Simulation summary

PET-OMat-S (machine-learned potential) gives Zn4Cu2Ga in I4/mmm a cell volume per atom of 15.3 A^3/atom. PET-MAD-S 1.6 (machine-learned potential) gives Zr4C2AsSe in P-6m2 a formation energy from the elements of -1.32 eV atom⁻¹. DFT (r2SCAN) predicts that Cd₂HgZn₃S₆ in P3m1 (+1% equibiaxial strain in (101̄0)) (remark: doubtful) has an average high-frequency dielectric constant of 5.976 and a polarization-averaged long-wavelength refractive index of 2.445. PET-OMAD-S (machine-learned potential) predicts that ordered InP₀.₄As₀.₆ in Cm has a cell volume per atom of 27.1 A^3/atom. PET-OMat-S (machine-learned potential) gives Sr₂MnSeO₆ in I4/m (remark: not the ground state) a lowest optical phonon frequency at Γ (imaginary shown as negative) of 29.10 1/cm. rev-vdW-DF2 gives Sb2S2Se in R-3m a computed bandgap energy of 0.30 eV. In experiments on Sb2S2Se (alloy, Pnma), the band gap is 1.42 eV (film, optical transmission). GFN1-xTB (tight binding) predicts that ordered Sn₀.₂₅Ge₀.₇₅ in R3m (+0.5% equibiaxial strain in (0001)) has a cell volume per atom of 26.4 A^3/atom. hybrid DFT (HSE06) predicts that GeSiCSn in P3m1 has a cell volume per atom of 18.4 A^3/atom.